DFT results

When MoSe2, doped with 10^20.7 cm⁻³ Nb, grown at 1100 °C with anion share 0.6 is calculated with VASP (PBEsol with hybrid band edges) (remark: an upper limit), the log10 of the compensating charge density in cm⁻³ is 12.

When tetragonal Y$_5$Ni$_2$Bi (I4/mcm) is calculated with r2SCAN meta-GGA, the V/N is 25.0 Å^3/atom.

We ran r2SCAN meta-GGA on Si: the Si(001) surface with 1 Al, 2 O and 1 H added, structure 2f836e and found that its E − E$_{start}$ is -1.42 eV.

We ran r2SCAN+rVV10 on the (105) surface of ThSi2 (I41/amd) and found that its surface energy per unit area is 1.14 J m-2.

We ran r2SCAN meta-GGA on orthorhombic BaTm$_2$O$_4$ (Pnma) and found that its V/N is 14.9 Å^3/atom.

When the (0001) face of rhombohedral LiTh$_4$Sb$_2$Te$_3$ (R-3m) (alt. termination) is calculated with r2SCAN+rVV10, the surface energy per unit area is 0.44 J m-2.

When the Si(NH)–Si dimer bearing H$_2$N on the left and PH$_2$ on the right (+2% applied strain) is calculated with DFT (PBE), the strain and crowding energy E$_{strain}$+crowding is 0.79 eV per dimer and the IP is 3.82 eV.

We ran VASP (PBEsol) on AlAs containing 1.2×10¹⁶ magnesium atoms/cm³ at a strain of +0.44% and found that its dopant binding energy E$_B$ is 75.0 meV, its square root of the mean-square radius is 1.74 nm and its freeze-out temperature is 158 K.

We ran r2SCAN+rVV10 on the (10-13) face of trigonal Ba$_2$ThN$_2$ (P-3m1) and found that its work function is 2.38 eV.

We ran HSE06+D3 on TlBi2O2Cl5 (Cc) and found that its formation energy is -1.10 eV per atom.

We ran r2SCAN+D4 on trigonal Sb$_3$TeI$_7$ (P3m1) and found that its crystal density is 5.16 g/cm3 and its energy above the convex hull of competing phases is 6 meV per atom.

We ran r2SCAN meta-GGA on Al5Ge2O4(AsO4)5 (P1) and found that its formation energy is -2.08 eV per atom.

When the H$_3$CO–Si(O)(O)–CH$_2$–Si–SH dimer under +1% strain is calculated with VASP (PBE, initial state), the shift of the oxygen 1s core level is -0.19 eV, the shift in 2p binding energy of the Si atom on the left is 1.45 eV and the Si 2p CLS (right atom) is 0.20 eV.

When EuSe2 (P4/nmm) is calculated with r2SCAN meta-GGA, the crystal density is 6.98 g/cm3, the energy above the convex hull of competing phases is 29 meV per atom, the cohesive energy (E$_{coh}$) is 3.99 eV per atom and the DOS at the Fermi level is 1.25 per eV per atom.

We ran VASP (PBEsol with hybrid band edges) on Si, doped with 10^18.7 cm⁻³ In and 10^20 cm⁻³ Sn, grown at 750 °C with 10^0 bar of hydrogen and found that its log₁₀(p/cm⁻³) is 18.14, its log10 of the compensating charge density in cm⁻³ is 13.16 and its supersaturation of the dopant is 0.782 eV.

We ran r2SCAN meta-GGA on tetragonal LaZrN$_2$ (I4$_1$/amd) and found that its crystal density is 7.13 g/cm3, its cohesive energy (E$_{coh}$) is 6.38 eV per atom and its DOS at the Fermi level is 0.271 per eV per atom.

When orthorhombic CsBaInSe$_3$ (Cmcm) is calculated with HSE06 hybrid DFT, the theoretical bandgap energy is 2.00 eV.

When monoclinic ordered HfNI$_{0.5}$Br$_{0.5}$ (P2$_1$/m) is calculated with DD-r2SCANH with spin-orbit coupling, the minimum direct energy gap less the fundamental gap with the dielectric-dependent hybrid DD-r²SCANH is 0.92 eV.

We ran r2SCAN+rVV10 on AgSe3I (Pmna) and found that its formation energy is -0.12 eV per atom.

We ran DFT (PBE) on the (110) face of alpha-molybdenum disilicide (I4/mmm) and found that its surface energy per unit area is 2.17 J m-2.

When tetragonal CaThSc$_2$Si$_2$ (P4/nmm) is calculated with r2SCAN meta-GGA, the average surface energy γ$_{avg}$ of the Wulff particle is 0.89 J m-2, the surface area fraction of the dominant form on the equilibrium crystal shape is 46 %, the ECS flatness is 1.99, the particle elongation (Gibbs–Wulff construction) is 1, the sphericity of the equilibrium crystal shape is 0.85 and the formation energy of a 5-nanometer particle is -0.425 eV per atom.

When the (0001) surface of B2TeSe (P-3m1) is calculated with HSE06, with the vacuum from r2SCAN+rVV10, the HSE06 ionisation potential (IP) is 5.39 eV and the depth of the HSE06 conduction band edge below the vacuum level at the most stable surface is 3.28 eV.

We ran DFT (PBEsol) on the hydrogen-terminated (111) diamond surface strained by +3% (remark: counted from the hydrogen-terminated face) and found that its change in surface stress is 0.000 N/m.

We ran r2SCAN meta-GGA on rhombohedral Ba$_6$TeO$_6$(O$_2$)$_3$ (R-3) and found that its theoretical bandgap energy is 2.74 eV.

We ran r2SCAN+rVV10 on ScAu4 (I4/m) and found that its formation energy is -0.58 eV per atom. When it is measured, the formation enthalpy is -286.5 kJ/mol (high-temperature direct synthesis calorimetry).

We ran DFT (PBE) on the (010) face of orthorhombic La$_2$Au (Pnma) and found that its surface energy per unit area is 0.78 J m-2.

When Ca2SmNi2 (C2/m) is calculated with r2SCAN meta-GGA (remark: 4f levels left out), the theoretical bandgap energy is 0.00 eV.

When tetragonal potassium tetrafluoropalladate(II) (K$_2$PdF$_4$) (I4/mmm) is calculated with r2SCAN+rVV10, the formation energy is -2.39 eV per atom.

When cubic IrBe (Pm-3m) is calculated with r2SCAN meta-GGA, the crystal density is 15.48 g/cm3, the energy above the convex hull of competing phases is -121 meV per atom, the cohesive energy (E$_{coh}$) is 6.04 eV per atom and the DOS at the Fermi level is 0.57 per eV per atom.

When H|Si3|H at −1% strain with 15×10¹² holes per cm² is calculated with Quantum ESPRESSO (PBE, charged gate), the Stark shift ΔE$_g$ is -14 meV and the CET is 1.72 nm.

When Sn solute in Rh under −1.3 GPa at T = 750 °C is calculated with PBEsol barriers and modes in the five-frequency model (remark: positive pressure is hydrostatic tension), the log10 of the impurity diffusion coefficient in cm² s⁻¹ is -20.41.

When 2H-silicon carbide is calculated with r2SCAN meta-GGA, the V/N is 10.3 Å^3/atom. When it is measured, the volume is 10.34 Å³/atom (diffraction).